Computed values

Hf5 N6 Zr1 (P2/m) ([010] axis strained uniaxially by +0.5%) was studied in GGA-PBEsol, where its volume equals 11 Å³ per atom.
ordered Ti0.5Zr0.5O2 (Cmmm) (in the HfZrO4 lattice) was studied in GGA-PBEsol, where its mean distance to the nearest neighbour equals 2.050 Å and its mean distance from the Ti site to its 6 nearest neighbours equals 2.039 Å.
Al2 Ga1 In1 O6 (R3) (+2.4% strain along [0001], no Poisson relaxation) was studied in SevenNet-l3i5 (machine-learned potential), where its energy relative to the unstrained cell equals 5.395 meV/atom and its uniaxial stress, positive in tension equals 7.120 GPa.
Cl1 P1 W1 (P-6m2) was studied in r²SCAN (remark: doubtful: it includes the strain energy of another functional's geometry), where its formation energy equals 0.0 eV per atom.
Within GLLB-SC, 10H-SiC (P3m1) (+2% strain along [1-100], no Poisson relaxation) is found to have a mean electron effective mass of 0.49 electron masses. In experiments on unstrained SiC (α, wurtzite, P63mc), the electron mass is 0.6 m_e.
Within PET-OMat-S (machine-learned potential), ordered Sn0.25Ge0.75Te (Cmmm) is found to have a volume of 29 Å³ per atom.
Within PBE+D3, Ba1 S1 (P6_3/mmc) ([1-100] axis strained uniaxially by +0.8%) is found to have an energy relative to the unstrained cell of 0.268 meV/atom and a uniaxial stress, positive in tension of 0.417 GPa.
Within GW (G0W0@LDA), CuAu-ordered Ga2AsP (P-4m2) is found to have a theoretical smallest direct gap of 1.636 eV. As measured, GaP0.5As0.5 (alloy, F-43m) has a smallest direct gap of 2.04 eV (polycrystal, 1e+17 carriers per cm³, 300 K, electroreflectance).
Within HSE06@PBE, Ge1 N4 Si2 (P2_1/m) (biaxially strained by -2.4% in the (100) plane) is found to have a theoretical band gap of 5.4 eV.
Within RPBE, α-Sn is found to have a density of states within about 0.2 eV of the Fermi level of 0.086 states/eV per atom.
Within GGA-PBE, As2 W1 (C2/m) (biaxially strained by -2.4% in the (010) plane) is found to have a volume of 17 Å³ per atom.
PbMg3Se2Te2 (R3m) was studied in PET-MAD-S 1.6 (machine-learned potential), where its lowest optical phonon at the zone centre (negative if imaginary) equals 44.30 cm⁻¹.
Cd1 Hg1 S4 Zn2 (P3m1) was studied in DFT-LDA, where its theoretical smallest direct gap equals 0.635 eV.
Within LAK, Al1 Ga1 In1 Sb3 (P6_3mc) (remark: doubtful: it includes the strain energy of another functional's geometry) is found to have a formation energy of -0.2 eV per atom.
Nb1 O8 Ta1 Y2 (Immm) (P = 10 GPa) was studied in GGA-PBE, where its lattice constant a equals 6.412 Å, its lattice constant b equals 6.843 Å, its lattice constant c equals 7.000 Å, its density equals 6.268 g/cm³, its mean distance to the nearest neighbour equals 2.007 Å and its shortest distance from Ta to its first shell of neighbours equals 1.939 Å.
Within GGA-PBE, CaAgAs (P-62m) (+1.6% biaxial strain in the (0001) plane) (remark: without LO-TO splitting) is found to have a highest zone-center phonon frequency of 218 cm⁻¹.
Within HSE06@PBE, a two-dimensional crystal of As2 Se3 (uniaxially strained by -0.8% along a shortest lattice vector) is found to have an ionization potential of 5.6 eV.
Li2Al2SiGe3O12 (P1) was studied in PBE+D3(BJ), where its theoretical smallest direct gap equals 3.766 eV.
O6 Si2 Sn1 (C2) was studied in r²SCAN, where its mean electron effective mass equals 0.58 electron masses.
Within PET-OMAD-S (machine-learned potential), Cu2 Li1 (P-3m1) is found to have an elastic constant C44 of 22.97 GPa, a Poisson's ratio (Hill average) of 0.332, a longitudinal speed of sound in a polycrystal of 4.529 km/s, a transverse speed of sound in a polycrystal of 2.273 km/s and an elastic Debye temperature of 333.2 K.
Within GGA-PBEsol, hcp Gd is found to have a net magnetic moment of 7.6 μB per atom. As measured, it has a saturation moment per atom of 7.63 μB (low-temperature saturation magnetization).
Within GGA-PBEsol, a sheet of TaS2 is found to have a work function of 5.1 eV.
Within DFT-LDA, Ir1 Ni1 Si2 (Pmn2_1) is found to have a density of states within about 0.2 eV of the Fermi level of 0.174 states/eV per atom.
rutile SnO2 (P42/mnm) (+1% biaxial strain in the (110) plane) was studied in DFT-LDA, where its theoretical smallest direct gap equals 0.752 eV. Experiment gives unstrained SnO2 (tetragonal, P42/mnm) a band gap of 3.6 eV.